Simulation summary

Compound & Symmetry & System & Theory & Remark & Result & measured \\
\hline
rhombohedral AlGaMnSe4 & No. 160 & - & PBE+D3(BJ) & - & volume 23.2 Å³/atom & - \\
zinc-blende AlAs & F-43m & (110) surface, 10.1 Å film & PBE & - & calculated smallest direct gap 1.312 eV & bulk AlAs (zinc blende, F-43m): smallest direct gap 2.9 eV (photoresponse of surface barrier contact) \\
Li3Mg3Hg2 & P-6m2 & Cu substituting for Hg (site 2 of 2), 1 in 6 & PBEsol & - & lattice constant a 5.963 Å; lattice constant c 4.812 Å; mean distance from the doped site to its 12 nearest neighbours 2.906 Å; change in volume per atom -1.842 % & - \\
rhombohedral Ta3CN2 & No. 155 & molybdenum incorporated on the tantalum sublattice, sublattice concentration 1/12 & r²SCAN & - & substitution energy 0.54 eV & - \\
tetragonal MoW3O12 & No. 75 & niobium incorporated on the tungsten sublattice (site 1 of 3), sublattice concentration 1/6 & PBE & doubtful & substitution energy 0.19 eV & - \\
orthorhombic ZnMg4O5 & No. 71 & - & PBEsol & doubtful & hole mass (harmonic mean over directions) 2.314 m_e & - \\
Li & Fm-3m & (110) surface, 10.7 Å film & LDA & - & surface energy 0.59 J/m2 & - \\
ZnS & - & (110) thin film, about 10 Å thick, with oxygen in place of the outermost sulfur & LDA & - & ionization energy 5.77 eV & - \\